Computed values

half-Heusler TaIrSn by PET-OMAD-S (machine-learned potential) → volume 19.6 Å³/atom
Ga2Al2As3Sb [Fmm2] by r2SCAN meta-GGA → calculated smallest valence-to-conduction band gap at the same k-point 1.133 eV
Lu$_{4}$C$_{2}$SSe [P-6m2] by HSE06 hybrid DFT (remark: doubtful) → calculated energy band gap 0.42 eV
W$_{2}$Nb$_{2}$Ge$_{3}$Si$_{5}$ [P4mm] by HSE06 hybrid DFT → N(E) within ~0.4 eV of E$_{F}$ 0.207 states/eV per atom
InSe [P-1] by HSE06+D3(BJ) → calculated energy band gap 1.39 eV [expt.: InSe (phase not stated): band gap = 1.27 eV (single crystal, n-type, long-wavelength photoresponse cut-off, photocurrent spectrum cut-off)]
M'-yttrium orthotantalate, -1% biaxial strain parallel to (010) by CHGNet 0.3.0 (machine-learned potential) → strain-induced change in total energy 1.881 meV atom⁻¹, average in-plane stress (tensile positive) -2.521 GPa
PtNi$_{2}$Co$_{3}$ [P4/mmm], at the lattice parameters of PtNi$_{2}$Al$_{3}$ by r2SCAN+rVV10 → N(E) within ~0.2 eV of E$_{F}$ 0.886 states/eV per atom, spin polarization near E$_{F}$ -67.61 %, largest local magnetic moment (spin contribution) 2.163 μ_B
Hf3Zr [Cmmm] by BLYP → N(E) within ~0.2 eV of E$_{F}$ 1.597 states/eV per atom, mean Fermi speed 4.169 10⁵ m/s
Nb2MoZn [P4/mmm], -0.75% uniaxial strain along [110] by DFT (PBEsol) → N(E) within ~0.2 eV of E$_{F}$ 0.500 states/eV per atom, strain-induced change in total energy 0.587 meV atom⁻¹, applied uniaxial stress (σ > 0 for tension) -1.631 GPa
Y$_{2}$Si$_{3}$Al$_{3}$ [Pmmm] by MACE-MPA-0 (machine-learned potential) (remark: without LO-TO splitting) → maximum zone-center phonon frequency (no LO-TO splitting) 272 cm^-1
PtNiCuAl$_{3}$ [P3m1], under uniaxial strain of -2.4% in the [1-100] direction by r2SCAN meta-GGA → strain averaged over the two transverse directions 0.837 %
La$_{2}$Ni$_{3}$Si [P-6m2] by r2SCAN+SOC → N(E) within ~0.2 eV of E$_{F}$ 0.659 states/eV per atom
Ta$_{3}$Pd$_{2}$ [I4/mmm] by HSE12s → calculated energy band gap 0.00 eV
Cu2InAlSe4 [I-4] by PET-OMAD-S (machine-learned potential) → bulk modulus 65 GPa
Ge$_{2}$Sn$_{4}$SiC [Amm2], under uniaxial strain of -1.6% in the [100] direction by DFT (PBEsol) → N(E) within ~0.2 eV of E$_{F}$ 0.196 states/eV per atom, strain-induced change in total energy 1.242 meV atom⁻¹, applied uniaxial stress (σ > 0 for tension) -1.100 GPa
CaMg$_{3}$As$_{2}$N$_{6}$ [P1] by r2SCAN meta-GGA → volume 12.7 Å³/atom
LaYGe$_{2}$ [Amm2] by optPBE-vdW → volume 25.4 Å³/atom
Ca$_{2}$CdSeO$_{6}$ [R-3] by DFT (PBEsol) (remark: without LO-TO splitting) → maximum zone-center phonon frequency (no LO-TO splitting) 682 cm^-1
cubic indium mononitride, -0.8% biaxial strain parallel to (001) by SCAN0 → volume 15.1 Å³/atom [expt.: unstrained InN (P63mc): volume = 15.39 Å³/atom (diffraction)]
Cu$_{2}$InGaSe$_{2}$S$_{2}$ [Fmm2] by HSE06 hybrid DFT → reciprocal of the direction-averaged inverse hole effective mass 0.335 m_e, mixing enthalpy with respect to I-42m Cu$_{2}$InGaS$_{4}$ and I-42m Cu$_{2}$InGaSe$_{4}$ 7.796 meV atom⁻¹
MnRh$_{2}$Ga [Fm-3m] by r2SCAN+rVV10 → volume 13.5 Å³/atom
YVO4 [I41/amd] by TASK → calculated smallest valence-to-conduction band gap at the same k-point 3.808 eV [expt.: optical gap = 3.78 eV (at an unstated temperature, by optical absorption, on a single crystal)]
Zr$_{2}$PbO$_{2}$ [I4/mmm] by r2SCAN meta-GGA → volume 16.3 Å³/atom
delta-AuSn, under uniaxial strain of +1% in the [0001] direction by PET-MAD-S 1.6 (machine-learned potential) → volume 23.1 Å³/atom [expt.: unstrained AuSn (P63/mmc): volume = 22.35 Å³/atom (diffraction)]
Sc$_{2}$O$_{3}$ (scandium sesquioxide) [R-3] by r2SCAN meta-GGA → G$_{H}$ 86.63 GPa, aggregate Young's modulus Y (VRH) 218.4 GPa, elastic constant C$_{11}$ 330.9 GPa, elastic constant C$_{12}$ 124.8 GPa, elastic constant C$_{13}$ 74.33 GPa [expt.: Sc2O3 (Ia-3): Young's modulus = 241.24 GPa (ceramic, transparent, low porosity); Sc2O3 (cubic, Ia-3): shear modulus = 90 GPa (293 K)]
PdPbF$_{6}$ [R-3], -2% biaxial strain parallel to (0001) by r2SCAN meta-GGA → softest optical mode frequency at q = 0 (negative if unstable) 85.53 cm^-1, mean high-frequency relative permittivity 3.557, directionally averaged long-wavelength refractive index 1.886
Ti [P6/mmm] by SCAN+rVV10 → N(E) within ~0.2 eV of E$_{F}$ 0.869 states/eV per atom, mean Fermi speed 2.201 10⁵ m/s
ZrMoSe$_{4}$ [P-6m2] by BEEF-vdW → G$_{H}$ 13.09 GPa, aggregate Young's modulus Y (VRH) 33.46 GPa, elastic constant C$_{11}$ 112.9 GPa, elastic constant C$_{12}$ 43.00 GPa, elastic constant C$_{13}$ 2.42 GPa, elastic constant C$_{33}$ 14.48 GPa
LiCa$_{2}$NTe [P4/mmm] by HSEsol → calculated smallest valence-to-conduction band gap at the same k-point 1.301 eV
ScNbRh$_{4}$ [F-43m] by optPBE-vdW → polycrystalline Poisson's ratio ν (Hill average) 0.314, polycrystalline longitudinal sound velocity 5.770 km s⁻¹, v$_{t}$ (polycrystal) 3.007 km s⁻¹, Debye temperature from elastic constants 396.0 K
LaGeS [P4/nmm] by HISS → volume 24.1 Å³/atom
Pd$_{4}$Au [Immm], +1.5% biaxial strain parallel to (010) by r2SCAN meta-GGA → N(E) within ~0.2 eV of E$_{F}$ 1.682 states/eV per atom, strain-induced change in total energy 1.364 meV atom⁻¹, average in-plane stress (tensile positive) 0.883 GPa